{"formula": "RbCeS₂", "sg": "R3̄m", "case": "[11̄00] axis strained uniaxially by +2.4%", "xc": "DFT-r2SCAN", "volume [Å³/atom]": 30, "experiment": "unstrained RbCeS2 (R-3m): volume 29.77 Å³/atom (293 K, diffraction)"}
{"formula": "Cs₃CuF₆", "sg": "P1̄", "case": "P = 4 GPa", "xc": "PET-OMat-S (machine-learned potential)", "volume [Å³/atom]": 19}
{"formula": "alpha-vanadium pentoxide", "case": "(100) biaxial strain, ε = +3%", "xc": "DFT-PBEsol", "volume [Å³/atom]": 13, "experiment": "unstrained V2O5 (Pmmn): volume 12.65 Å³/atom (diffraction)"}
{"formula": "chromium hexafluoride", "sg": "R3̄", "case": "P = 4 GPa", "xc": "vdW-DF3-opt2", "volume [Å³/atom]": 11}
{"formula": "C₂F₆S", "sg": "P2₁/m", "case": "P = 3 GPa", "xc": "r2SCAN+D3(BJ)", "volume [Å³/atom]": 12}
{"formula": "SrPdSb", "sg": "P6₃/mmc", "xc": "DFT-HSE06", "volume [Å³/atom]": 27}
{"formula": "NaLaAuAs", "sg": "F-43m", "xc": "WC", "volume [Å³/atom]": 23}
{"formula": "Al₂InP₃", "sg": "P3m1", "xc": "r2SCAN+D3(BJ)", "volume [Å³/atom]": 22}
{"formula": "Rb₂KAu₃Sb₂", "sg": "R3̄m", "case": "P = 2 GPa", "xc": "DFT-PBEsol", "volume [Å³/atom]": 29}
{"formula": "CaZr₂Pt₂", "sg": "I4/mmm", "xc": "r2SCAN+SOC", "volume [Å³/atom]": 23}
{"formula": "In₆NP₅", "sg": "P3m1", "xc": "DFT-PBEsol", "volume [Å³/atom]": 24}
{"formula": "MgPbCdSnTe₄", "sg": "P2/m", "xc": "SG4", "volume [Å³/atom]": 29}